Simulation summary

* ZnBeO2 in I-42d: r2SCANh V/N 8.9 Å³/atom
* Nb21S8 in I4/m: r2SCAN+rVV10 V/N 16.4 Å³/atom
* Ti7Ta8PtC16 in P-1: r²SCAN V/N 10.7 Å³/atom
* BaCu2O2 in I41/amd, No. 141: r2SCAN+rVV10 V/N 16.2 Å³/atom; vs experimental value: volume = 16.48 Å³/atom (diffraction)
* Zr3CoSi3 in C2/m, No. 12: r²SCAN V/N 16.5 Å³/atom
* Hf2AlSi2 in Immm, No. 71: r2SCAN+rVV10 V/N 16.5 Å³/atom
* LiTi3Te6 in P-3m1, No. 164: r2SCAN+rVV10 V/N 25.8 Å³/atom
* In16BiAs15 in I-43m: r2SCAN+rVV10 V/N 28.7 Å³/atom
* B2 CsAu: r²SCAN V/N 39.0 Å³/atom; vs experimental value: volume = 38.60 Å³/atom (293 K, diffraction)
* AgMgInSe3 in I-42d, No. 122: r2SCAN+rVV10 V/N 27.0 Å³/atom
* Bi3InS6 in P21/m, No. 11, NM calculation: r2SCAN+rVV10 V/N 25.4 Å³/atom
* MgZr(SO4)3 in R-3, No. 148: r2SCAN+rVV10 V/N 14.1 Å³/atom
* CO2 in P42/mnm, No. 136: rev-vdW-DF2 V/N 14.8 Å³/atom; vs experimental value: CO2 (Pa-3): volume = 14.82 Å³/atom (150 K, diffraction)
* Cu2CdSiSe4 in Pmn21: r²SCAN V/N 22.4 Å³/atom
* ZnAlAsSe in R3m: r2SCAN+rVV10 V/N 22.6 Å³/atom
* monoclinic NiP2: r2SCAN+rVV10 V/N 14.5 Å³/atom; vs experimental value: volume = 14.50 Å³/atom (diffraction)
* 1T-HfS2 in P-3m1: r2SCAN+rVV10 V/N 22.4 Å³/atom
* MoTe in P63/m, No. 176: GGA-PBEsol V/N 26.4 Å³/atom
* BaTbAgS3 in C2/m, No. 12: HSE06 V/N 24.9 Å³/atom
* Hg8Cd7PdO16 in C2/m, No. 12: HSE06 V/N 16.4 Å³/atom
* Ga24Al7SbN32 in P1, No. 1, NM calculation: r2SCANh V/N 11.2 Å³/atom
* Cu6TiO8 in I422, No. 97: r²SCAN V/N 12.3 Å³/atom
* Mo2TeSe3 in P3m1: HSE06+D3 V/N 19.8 Å³/atom
* Fe7Al in P4/mmm, No. 123: r²SCAN V/N 12.1 Å³/atom